Simulation summary

* Zn2OS in I-42d, no. 122: DFT-r2SCAN calculated bandgap energy 1.72 eV [measured: ZnO0.5S0.5 (alloy): band gap 2.6 eV (film)]
* Ca2Zn3Sn6 in Cmcm, (021) surface: DFT-r2SCAN E_surf 0.67 J m⁻²
* A15 trimolybdenum silicide in Pm-3n, no. 223: DFT-r2SCAN B0 265 GPa
* lime (CaO): diffusion Monte Carlo on cohesion (with LDA's fixed nodes, against r2SCAN+rVV10) DMC correction to the cohesive energy -0.29 eV per atom
* trirutile iron tellurate: r2SCAN+U net magnetization 0.00 Bohr magnetons per atom
* magnesium titanium nitride (Mg4TiN4) in P-1, no. 2: DFT-HSE06 calculated smallest valence-to-conduction band separation at the same k-point 2.90 eV
* hafnium molybdenum silicide (Hf2MoSi2) in P4/mbm, no. 127, (111) surface: DFT-r2SCAN E_surf 2.38 J m⁻²
* CuHfGeAs(112) surface in P4/nmm, no. 129: DFT-r2SCAN work function Φ 4.43 eV
* SrPd5 intermetallic in P6/mmm, no. 191: DFT-r2SCAN B0 121 GPa
* vanadium cobalt silicide (VCoSi) in Pnma, no. 62: DFT-r2SCAN volume 11.9 Å3/atom [measured: volume 12.23 Å³/atom (293 K, diffraction)]
* Si7C in P-43m, no. 215: DFT-r2SCAN critical strain at the ideal tensile strength 20 %, [100] ideal tensile strength 23.3 GPa
* Cs2Te2 in Pbam: DFT-r2SCAN volume 45.9 Å3/atom
* Zr3C2Bi in P63/mmc, (0001) surface: DFT-r2SCAN E_surf 1.06 J m⁻²
* Pb2Cd2As3P in C2, no. 5: r2SCAN+rVV10 net magnetization 0.00 Bohr magnetons per atom
* chromium iron phosphide (CrFeP) in Pnma, no. 62: DFT-r2SCAN elastic shear modulus 145 GPa, E 344 GPa
* lithium tin sulfide (LiSnS2) in R-3m, no. 166: r2SCAN+rVV10 formation energy per atom -0.84 eV per atom